## L10 AuCu, +2% strain applied along the [110] axis
HSEsol results
remark: doubtful: it relaxed to a cell whose proportions differ from the given one's by over 8%
volume: 14 Å³/atom
observed: unstrained AuCu (P4/mmm): volume = 14.39 Å³/atom (diffraction)

## Zn2LaAs2 [P-3m1]
LDA results
volume: 21 Å³/atom

## Ta₂WAl [P4/mmm]
PET-OMAD-S (machine-learned potential) results
volume: 17 Å³/atom

## VFeSb [P6₃/mmc]
SevenNet-0 (machine-learned potential) results
remark: doubtful: the cells may differ in a second way, such as a distortion that only some of them made, so their differences needn't come from the stated change
volume: 15 Å³/atom

## ordered In₀.₆₂₅Al₀.₂₅Ga₀.₁₂₅N [Cm]
HISS results
volume: 13 Å³/atom

## stannite Cu₂ZnGeSe₄
HISS results
volume: 22 Å³/atom
observed: volume = 21.73 Å³/atom (diffraction)

## CsRb2Na3P2 [R-3m]
vdW-DF3-opt2 results
volume: 35 Å³/atom

## Fr₂RbH₃ [I4/mmm], biaxially strained by -1% in the (100) plane
revTPSS results
volume: 31 Å³/atom

## BaSrBiTaO₆ [R3]
r2SCAN+D3(BJ)-ATM results
volume: 15 Å³/atom

## IrGe [Pnma]
SevenNet-0 (machine-learned potential) results
volume: 16 Å³/atom
observed: volume = 15.37 Å³/atom (diffraction)

## TaNb [Cmme]
r2SCAN+SOC results
volume: 18 Å³/atom

## chalcopyrite CuAlS2 [I-42d]
LDA results
volume: 18 Å³/atom
observed: volume = 18.57 Å³/atom (diffraction)